Simulation summary

Crystal; Symmetry; Case; measured; Method; Remark; Result
Sn5Co2Y4; C2/m, No. 12; -; -; r²SCAN; -; "shortest Y–neighbor distance in the first coordination shell 3.044 Å; d_max from Y to its first coordination shell 3.933 Å"
Ta4Mo3; R3m; -; -; r²SCAN; -; "DOS within ~0.2 eV of EF 0.815 states/eV per atom; total energy with respect to the C2/m structure 65.15 meV/atom"
AlNbHf2; Cmcm, No. 63; -3% strain along [001], no Poisson relaxation; -; GGA-PBEsol; -; "DOS within ~0.2 eV of EF 0.787 states/eV per atom; E_strained − E_unstrained 12.04 meV/atom; σ (uniaxial, tension positive) -7.122 GPa"
stannic selenide (SnSe2); R-3m, No. 166; +3% uniaxial deformation along [11-20]; unstrained SnSe2 (P-3m1): volume 25.64 Å³/atom (diffraction); HSE06+D3; -; average volume per atom 27.6 Å^3/atom
CoNiAlSi2; Pm; -; -; HSE12s; doubtful: it includes the strain energy of another functional's geometry; relative energy vs. P2/c ordering 2.594 meV/atom
C5H8NO3PS; P2_1/c, No. 14; -; -; PBEsol+D3; doubtful: it includes the strain energy of another functional's geometry; enthalpy of formation -0.61 eV atom⁻¹
TiBa3O5; P-43m, No. 215; -; -; MACE-MPA-0 (machine-learned potential); -; "VRH shear modulus G 19.61 GPa; modulus of elasticity (Hill average) 53.58 GPa; single-crystal elastic constant C11 84.13 GPa; single-crystal elastic constant C12 57.78 GPa; single-crystal elastic constant C44 25.61 GPa; νH 0.366"
Ti2ZrSr3O9; P-3m1, No. 164; same cell size and shape as Ba3ZrTi2O9; -; HSE; -; average electron effective mass 0.63 m_0
AlCuCoRu; P4mm, No. 99; -; -; GGA-PBEsol; -; "a-axis length 2.914 Å; lattice constant c 5.678 Å; density 8.629 g/cm^3; average distance from each atom to its closest neighbor 2.475 Å; shortest Al–neighbor distance in the first coordination shell 2.468 Å; d_max from Al to its first coordination shell 3.004 Å"
RhZnSi2; P4/nmm, No. 129; -; -; GGA-PBEsol; -; min. optical phonon freq. at Γ (imag. as negative) 80.54 1/cm
V2AlO6; C2/m; on the lattice of V2InO6; -; optPBE-vdW; -; calculated band gap 0.00 eV
CrTiMo2N4; Imma, No. 74; same cell size and shape as Hf2TiCrN4; -; GGA-PBEsol; -; calculated band gap 0.00 eV
BaEu2Cu6Al3; C2/m; +1.2% biaxial strain in the (010) plane; -; r²SCAN; -; total magnetic moment per atom 1.22 Bohr magnetons per atom
bcc elemental iron; -; under biaxial strain of +1% in the (110) plane; unstrained Fe (Im-3m): saturation moment per atom 2.2 μB (bulk); r²SCAN; -; total magnetic moment per atom 2.65 Bohr magnetons per atom
PdPt5Te12; C2/m, No. 12; -; -; DFT-LDA; -; DOS within ~0.4 eV of EF 0.381 states/eV per atom
Al3In2Sc2N7; Cm, No. 8; -1.6% uniaxial deformation along [010]; -; r²SCAN; -; "d_max from Sc to its first coordination shell 2.333 Å; mean transverse strain ε_trans 0.530 %"